First-principles data

* Al2SeS (P2/m): DFT-r2SCAN cell volume per atom 25 Å^3/atom
* cubic Sc6Mg2O (Fm-3m): DFT-r2SCAN cell volume per atom 21 Å^3/atom
* rhombohedral C3H12InN (R3m), at 3 GPa: r²SCAN+D3(BJ) cell volume per atom 8 Å^3/atom
* ZnTe: DFT-PBEsol cell volume per atom 28 Å^3/atom [measured: volume 28.08 Å³/atom (diffraction)]